Calculated properties

Formula & Space group & System & Method & Remark & Result & experiment \\
\hline
In$_2$Al$_4$NSb$_5$ & No. 156 & 1.5 GPa & PBEsol & - & DOS within ~0.4 eV of E$_F$ 0.157 states/eV per atom & - \\
TiRuO3 & R3c & at 5 GPa & r2SCAN & - & computed minimum direct band gap 0.608 eV & - \\
AgZn2GaO4 & P2/m & at 6 GPa & PBE+D3 & - & electron effective mass m* 0.36 m_e & - \\
BiSbSe3 & Pnma & -1% uniaxial strain along [010] & HSE06@PBE & - & computed minimum direct band gap 1.252 eV & - \\
MgSO$_4$ & No. 63 & -1.5% uniaxial deformation along [010] & r2SCAN & - & longest Mg–neighbour distance in the first coordination sphere 2.135 angstrom; mean transverse strain ε$_{trans}$ 0.289 % & - \\
In$_2$GaAlO$_6$ & No. 146 & - & GW (G0W0 from PBEsol) & - & computed minimum direct band gap 3.970 eV & - \\
Lu2CoZn4Pb4 & Pmm2 & - & PBE & - & enthalpy of formation -0.08 eV/atom & - \\
BaMnPAs & No. 139 & (110)-plane biaxial strain: +1.6% & PBE & - & largest atomic spin magnetic moment 3.183 μB & - \\
Sn$_3$S$_2$Se$_4$ & No. 146 & 2 GPa & PBE+D3(BJ) & - & cell volume per atom 23.3 Å^3/atom & - \\
SnGe$_7$ & No. 25 & - & GFN1-xTB (tight binding) & without LO-TO splitting & highest phonon wavenumber at q = 0 (without LO–TO splitting) 238 1/cm & Ge0.875Sn0.125 (alloy, diamond cubic, biaxially strained, Fd-3m): highest zone-centre phonon = 295 cm⁻¹ (film, 125 K, Raman spectroscopy) \\
GeSi$_{11}$C$_2$ & No. 160 & (0001)-plane biaxial strain: +1.2% & PET-OMat-S (machine-learned potential) & - & cell volume per atom 17.9 Å^3/atom & - \\
GeSi$_3$ & No. 160 & (0001)-plane biaxial strain: +1% & LDA & - & E$_{strained}$ − E$_{unstrained}$ 2.678 meV per atom; average in-plane stress (tensile positive) 2.107 GPa & - \\
La$_2$AlTaO$_7$ & No. 65 & - & PBE & - & electron effective mass m* 0.29 m_e & - \\
Pb$_2$TiMnO$_6$ & No. 225 & - & PBEsol+U & not the ground state & computed E$_{gap}$ 0.63 eV & - \\
Ir2Pd & I4/mmm & -0.8% biaxial strain in the (001) plane & SCAN & - & DOS within ~0.2 eV of E$_F$ 1.092 states/eV per atom; mean magnitude of the group velocity on the Fermi surface 4.429 10⁵ m/s; E$_{strained}$ − E$_{unstrained}$ 2.961 meV per atom; average in-plane stress (tensile positive) -4.199 GPa & - \\
YSc$_2$InN$_4$ & No. 8 & +0.5% uniaxial deformation along [100] & PBEsol & - & lattice parameter a 21.32 angstrom; cell parameter along the b axis 3.280 angstrom; c-axis lattice parameter 5.686 angstrom; density ρ 5.865 g cm⁻³; mean NN distance 2.275 angstrom; distance from scandium to the closest atom in its first coordination shell 2.216 angstrom & - \\